Calculated properties

DFT-LDA gives a nanosheet of B2O3 (space group R-3c) (2L) an electron affinity of 2.7 eV. DFT (PBE) predicts that the (100) surface of TiSiO4 (space group Cmmm) (12.6 Å film) has an electron affinity of 6.2 eV. DFT (PBEsol) predicts that a S_Se^0 center (site 2 of 2) in a sheet of Mo3S4Se2 (supercell of 27 atoms) (remark: doubtful) has an electron affinity of 4.0 eV. PBEsol+D3 predicts that the (100) face of InGaAlN3 (space group P21) (film thickness 9.8 Å) has an electron affinity of 4.1 eV. DFT-LDA gives a nanosheet of ordered InSe0.5S0.5 (space group R3m) (2L) an electron affinity of 4.8 eV. RPBE gives a nanosheet of AlNbN2Br2 (space group Pm) (2L) (remark: doubtful) an electron affinity of 4.4 eV. DFT (PBEsol) gives the (001) surface of pyrite-type RuS2 (space group Pa-3) (5.6 Å film) an electron affinity of 4.2 eV. PBE+D3(BJ) gives the (100) surface of InGaN2 (space group Pmn21) (8.5 Å film) an electron affinity of 4.7 eV. revPBE+D3(BJ) gives a nanosheet of GeAsSe (space group Pnna) (1 monolayer) an electron affinity of 3.6 eV. revPBE+D3(BJ) predicts that the (100) face of KAg2AsO4 (space group I-42m) (film thickness 11.8 Å) has an electron affinity of 4.4 eV. HSE06@PBE predicts that the (11-20) face of ordered Mg0.5Zn0.5O (space group P3m1) (film thickness 6.6 Å) has an electron affinity of 3.4 eV. DFT (PBEsol) gives the (110) face of nantokite (CuCl) (film thickness 7.5 Å) an electron affinity of 3.9 eV. DFT (PBE) gives the (001) face of B1 ScN (film thickness 9.0 Å) an electron affinity of 3.4 eV. DFT-LDA predicts that the (010) face of double perovskite MgLa2TiO6 (film thickness 8.5 Å) has an electron affinity of 3.1 eV. DFT (PBE) gives a (10-10) slab of ZnSe (slab thickness of about 10 Å) an electron affinity of 3.8 eV. hybrid DFT (HSE06) predicts that a nanosheet of BiSbSTe2 (space group R3m) (1 monolayer) (remark: doubtful) has an electron affinity of 3.9 eV. revTPSS gives a (110) slab of AlAs (≈14 Å thick, As → Sb substitution at the outermost As sites) an electron affinity of 4.5 eV. DFT (PBE) gives the (100) face of ordered Sc0.5Al0.5N (space group C2/m) (film thickness 6.6 Å) an electron affinity of 2.7 eV. DFT (PBEsol) predicts that the (11-20) surface of ferroelectric LiNbO3 (space group R3c) (7.6 Å film) has an electron affinity of 4.6 eV. When LiNbO3 (R3c) is measured, the electron affinity is 1.5 eV. rev-vdW-DF2 gives a sheet of 2H-WS2 (space group P63/mmc) (5 layers) an electron affinity of 4.3 eV. In the lab, WS2 (R3m) shows an electron affinity of 3.62 eV (film, 1 layer, inverse photoemission with UPS). DFT (PBEsol) gives the (100) face of BaZn2P2 (space group I4/mmm) (film thickness 7.9 Å) an electron affinity of 3.6 eV. DFT-LDA gives the (11-20) surface of In2GaPAs2 (space group P3m1) (6.2 Å film) an electron affinity of 4.8 eV. DFT-LDA predicts that a nanosheet of ZrMo2O8 (space group P-3m1) (2L) has an electron affinity of 5.9 eV. WC predicts that the (0001) face of beta-Si3N4 (film thickness 4.4 Å) has an electron affinity of 4.6 eV. In experiments on Si3N4 (amorphous), the electron affinity is 2.1 eV.